LuScO3 (space group R3c) by r²SCAN -> atomic volume 12.5 Å³ per atom
BiOCl (space group P4/ncc) by r²SCAN+rVV10 -> atomic volume 20.8 Å³ per atom [measured: BiOCl (P4/nmm): volume 18.49 Å³/atom (293 K, diffraction)]
TiSnS$_{3}$ (space group P-31m) by r²SCAN+rVV10 -> calculated density 3.06 g/cm3, atomization energy per atom 4.48 eV atom⁻¹, density of states at the Fermi level 0.094 per eV per atom
SnMoO$_{4}$ (space group P2/c), treated as non-magnetic by r²SCAN -> calculated VBM–CBM gap 1.64 eV
Tl$_{2}$TcCl$_{6}$ (space group Fm-3m) by HSE -> calculated VBM–CBM gap 2.75 eV
bismuth iron oxide (space group Pnma) by r²SCAN+U -> ΔE$_{f}$ -1.44 eV atom⁻¹
KB$_{2}$H$_{7}$ (space group I-4) by GGA-PBE -> ΔE$_{f}$ -0.23 eV atom⁻¹
Cs2La3YCl14 (space group Cmcm) by HSE -> calculated E$_{g}$ (direct) 5.45 eV
cubic rubidium hexafluorogermanate by HSE -> net spin moment 0.00 Bohr magnetons per atom
Ta$_{3}$Cr$_{3}$SiP$_{2}$ (space group P-62m) by r²SCAN -> ΔE$_{f}$ -0.59 eV atom⁻¹
elpasolite Cs$_{2}$NaInF$_{6}$ by r²SCAN -> ΔE$_{f}$ -3.02 eV atom⁻¹
LaGdCoAlO$_{6}$ (space group Pm) by r²SCAN+U -> calculated E$_{g}$ (direct) 2.29 eV
Ac$_{2}$CuFeO$_{6}$ (space group R-3) by r²SCAN -> calculated density 9.09 g/cm3, decomposition energy ΔE$_{d}$ (compound minus competing phases) -35 meV atom⁻¹, atomization energy per atom 5.83 eV atom⁻¹, density of states at the Fermi level 0.05 per eV per atom
Cs$_{3}$La$_{3}$Sb$_{4}$ (space group I-43d) by HSE -> calculated VBM–CBM gap 1.17 eV
Ba$_{2}$CuOsO$_{6}$ (space group I4/mmm) by r²SCAN -> atomic volume 13.3 Å³ per atom
KMoF$_{4}$ (space group Immm) by GGA-PBE -> ΔE$_{f}$ -2.52 eV atom⁻¹